Simulation summary

MS2 predicts that gallium arsenide (at 3 GPa) has a computed band gap of 1.24 eV. Measurements on GaAs (sphalerite, F-43m) at ambient pressure find a band gap of 1.42 eV (298 K).
PBEsol gives CaSrTi2O6 (P4mm) a computed band gap of 1.81 eV.
GW (G₀W₀@PBEsol) predicts that K2TaNbO6 (Fm-3m, #225) has a computed band gap of 2.85 eV. When KTa0.5Nb0.5O3 (alloy) is measured, the band gap is 3.6 eV.
r²SCAN gives wurtzite SiGe (-2.4% biaxial strain in the (0001) plane, other dimensions held) a computed band gap of 0.59 eV. When Si0.5Ge0.5 (alloy, amorphous) is measured, the optical gap is 1.43 eV (film, hydrogenated a-Si,Ge:H, about 50 at.% Ge, magnetron sputtered, Tauc plot).
LDA predicts that ScSi2NbO8 (I-4m2) has a computed band gap of 2.86 eV.
revPBE gives B20 nickel monosilicide (P2_13, #198) (+4.5% uniaxial strain along [110]) a computed band gap of 0.00 eV. Experiment gives unstrained NiSi (Pnma) a band gap of 0 eV (a metal, no gap).
PBEsol+D3(BJ)+SOC gives Ga4PAs2Sb (Cm) (remark: doubtful: so small a gap may close between the k-points) a computed band gap of 0.02 eV.
HSEsol predicts that a freestanding sheet of GeSb2Se2Te2 (+3.6% biaxial strain in its plane) has a computed band gap of 0.40 eV.
LDA gives GeSi3 (C2/m, #12) (at 3 GPa) a computed band gap of 0.39 eV.
PBEsol gives B2 YRh (-1.5% uniaxial strain along [001]) a computed band gap of 0.00 eV.
HSE06@PBE gives LiPTeO6 (Imma, #74) a computed band gap of 3.61 eV.
HSE06@PBE predicts that LiNbO3-type lithium tantalate (+2.4% biaxial strain in the (11-20) plane) has a computed band gap of 5.45 eV. As measured, unstrained LiTaO3 (R3c) has a band gap of 4.7 eV.
LDA gives GeSi5N8 (I-4, #82) a computed band gap of 3.66 eV.
HSE06@PBE predicts that W3MoS8 (Pmm2) has a computed band gap of 1.31 eV. As measured, Mo0.25W0.75S2 (alloy, P63/mmc) has an optical gap of 1.9 eV (1 layer, reflectance contrast at room temperature).
GW (G₀W₀@PBE) gives InAlO3 (R-3c, #167) a computed band gap of 3.65 eV.
LDA gives Ge2Si3 (R3m, #160) (+3% biaxial strain in the (0001) plane) a computed band gap of 0.15 eV.